Formula; Space group; Theory; Volume [A^3/atom]; experimental value
CsLiSi2; No. 122; DFT (r2SCAN); 32.7; -
PtGa2I8; No. 12; r2SCAN+rVV10; 39.1; -
CsCl-type CsBr; No. 221; DFT (PBEsol); 38.2; -
Ba7CaYFe; No. 164; DFT (r2SCAN); 54.0; -
CuCdPS4; I-4; DFT (r2SCAN); 21.9; -
V2O5; Fdd2; DFT (r2SCAN); 19.9; V2O5 (Pmmn): volume 12.65 Å³/atom (diffraction)
CH2O2; No. 33; DFT (PBE); 12.5; -
La2Ag2O5; No. 55; DFT (r2SCAN); 14.1; -